Calculations on zinc-blende ZnS [F-43m] (at 7.5 GPa) with PBEsol yield a lattice constant a of 5.213 Å, a density of 4.569 g/cm³, a mean distance to the nearest neighbour of 2.257 Å, a shortest distance from S to its first shell of neighbours of 2.257 Å, a longest distance from S to its first shell of neighbours of 2.257 Å and a change in volume of -7.540 %. In the lab, ZnS (cubic, F-43m) at ambient pressure shows a = 5.409 Å. In the lab, ZnS (zinc blende, F-43m) at ambient pressure shows a density of 4.1 g/cm³ (average for mineral).

Calculations on tetragonal lead titanium oxide [P4mm] with PBEsol yield a lattice constant a of 3.861 Å, a density of 7.919 g/cm³, a mean distance to the nearest neighbour of 1.991 Å, a shortest distance from Ti to its first shell of neighbours of 1.763 Å and a longest distance from Ti to its first shell of neighbours of 1.967 Å. Measurements on it find a = 3.896, c = 4.136 Å (tetragonal perovskite type) and a density of 7.9 g/cm³ (single crystal).

With PBEsol, we obtain for Ga2AlN3 [Imm2] a lattice constant a of 3.153 Å, a lattice constant b of 9.456 Å, a lattice constant c of 4.452 Å, a density of 5.215 g/cm³ and a mean distance to the nearest neighbour of 1.909 Å.

Calculations on Al4AsSb3 [P-4m2] with PBEsol yield a lattice constant a of 4.282 Å, a lattice constant c of 12.06 Å, a density of 4.116 g/cm³ and a mean distance to the nearest neighbour of 2.603 Å.

Calculations on L12 Zr3Al (pressurized to 2 GPa) with PBEsol yield a lattice constant a of 4.303 Å, a density of 6.266 g/cm³, a mean distance to the nearest neighbour of 3.043 Å, a shortest distance from Zr to its first shell of neighbours of 3.043 Å, a longest distance from Zr to its first shell of neighbours of 3.043 Å and a change in volume of -1.792 %. In the lab, Zr3Al (Cu3Au type, Pm-3m) at ambient pressure shows a = 4.372 Å. In the lab, Zr3Al (Pm-3m) at ambient pressure shows a density of 5.971 g/cm³ (X-ray density).

Calculations on WRuSi [F-43m] with PBEsol yield a lattice constant a of 5.771 Å, a density of 10.82 g/cm³ and a mean distance to the nearest neighbour of 2.499 Å.

With r2SCAN, we obtain for LiCu2P2 [I4/mmm] a lattice constant a of 3.859 Å, a lattice constant c of 9.482 Å, a density of 4.609 g/cm³ and a mean distance to the nearest neighbour of 2.373 Å. In the lab, it shows a = 3.887, c = 9.55 Å (diffraction).

Calculations on layered LiRhO2 [R-3m] with PBEsol yield a lattice constant a of 3.049 Å, a lattice constant c of 13.90 Å, a density of 6.310 g/cm³ and a mean distance to the nearest neighbour of 2.081 Å. Experiment gives LiRhO2 (R-3m) a = 3.018, c = 14.2 Å (powder).

Calculations on δ-titanium mononitride (uniaxially strained by -2% along [111]) with PBEsol yield a lattice constant a of 4.191 Å, a density of 5.585 g/cm³, a mean distance to the nearest neighbour of 2.096 Å, a shortest distance from Ti to its first shell of neighbours of 2.096 Å, a longest distance from Ti to its first shell of neighbours of 2.096 Å and a mean transverse strain of 0.530 %. Experiment gives unstrained TiN (Fm-3m) a = 4.23 Å. Experiment gives unstrained TiN (cubic, Fm-3m) a density of 5.4 g/cm³ (293 K).